compound	symmetry	case	functional	remark	result	expt.
GaIn2P3	P3m1	-0.75% (0001) biaxial strain	r2SCAN	-	E_strain 1.373 meV/atom; direction-averaged in-plane stress σip (positive for tension) -1.189 GPa	-
TaNbCo3Cu	R3m	+1.5% biaxial strain in the (0001) plane	HSE06	without LO-TO splitting	highest phonon wavenumber at q = 0 (without LO–TO splitting) 406 cm^-1	-
TaZrCrRu	P4mm	-	r2SCAN+rVV10	-	near-Fermi-level density of states (DOS, window half-width ≈ 0.2 eV) 0.531 states/eV per atom; average band velocity magnitude at EF 4.429 10⁵ m/s; spin polarization ratio near the Fermi energy -57.23 %; max. atomic spin moment ms 1.334 μ_B	-
Ca4NPTe	Cmcm	-	PET-OMat-S (machine-learned potential)	-	wavenumber of the lowest-lying optical phonon at the Brillouin zone centre (negative if imaginary) -46.17 cm^-1	-
GaCuY2	Fm-3m	-	PET-OMAD-S (machine-learned potential)	-	mean atomic volume 21.2 A^3/atom	-
InScMgCa	F-43m	-	MS2	-	near-Fermi-level density of states (DOS, window half-width ≈ 0.2 eV) 0.609 states/eV per atom; average band velocity magnitude at EF 3.259 10⁵ m/s	-
Sn4Se7S	R3m	-	PBEsol	-	shear sound speed (polycrystalline) 1.967 km s⁻¹; Debye temperature derived from elastic moduli 219.2 K	-
GaN	R3m	-	DD-PBE0	-	computed band gap 3.23 eV	GaN (wurtzite, P63mc): band gap = 3.4 eV (optical)